DFT results

Li12Cu10Te11 in #5
functional: r2SCAN+rVV10
formation energy: -0.64 eV per atom

CsIr4Ga2Si2 in #139
functional: r2SCAN+rVV10
formation energy: -0.40 eV per atom

ZnCrO4 in #63
functional: r2SCAN+rVV10
formation energy: -1.81 eV per atom

AgBi12Ga11O48 in #65
functional: HSE06 hybrid DFT
formation energy: -1.08 eV per atom

AgAl23Sn12Te12 in #1
functional: HSEsol
formation energy: -0.12 eV per atom

MoTeS in #58
functional: r2SCAN+rVV10
formation energy: -0.64 eV per atom

Sc6Sb5Se in #12
functional: r2SCAN+rVV10
formation energy: -1.25 eV per atom

Cs12Ag6Bi5AuCl36 in C2/m
functional: HSE06 hybrid DFT
formation energy: -1.40 eV per atom

CdSb2O6 in Pnma
functional: r2SCAN+rVV10
formation energy: -1.60 eV per atom

MnCo in #123
functional: r2SCAN meta-GGA
formation energy: -0.13 eV per atom

Os3S8 in #148
functional: r2SCAN meta-GGA
formation energy: -0.34 eV per atom

MnP-type WP in Pnma
functional: r2SCAN meta-GGA
formation energy: -0.39 eV per atom

TlCuZn7Be7S16 in #160
functional: r2SCAN meta-GGA
formation energy: -0.93 eV per atom

Pb2ZnSeF4 in #31
functional: r2SCAN meta-GGA
formation energy: -2.10 eV per atom

Ni2MnGa in #225
functional: DFT (PBEsol)
formation energy: -0.26 eV per atom
observed: formation enthalpy -119.2 kJ/mol (298 K, direct reaction calorimetry)

Hf2Zr2C3 in #12
functional: r2SCAN meta-GGA
formation energy: -0.95 eV per atom